According to r²SCAN, alpha-sodium trioxovanadate(V) has a volume of 13.8 Å³ per atom. Measurements on NaVO3 (Cc) find a volume of 13.74 Å³/atom (diffraction).
At the HSE level, cubic perovskite RbMgF3 in Pm-3m shows a volume of 13.6 Å³ per atom.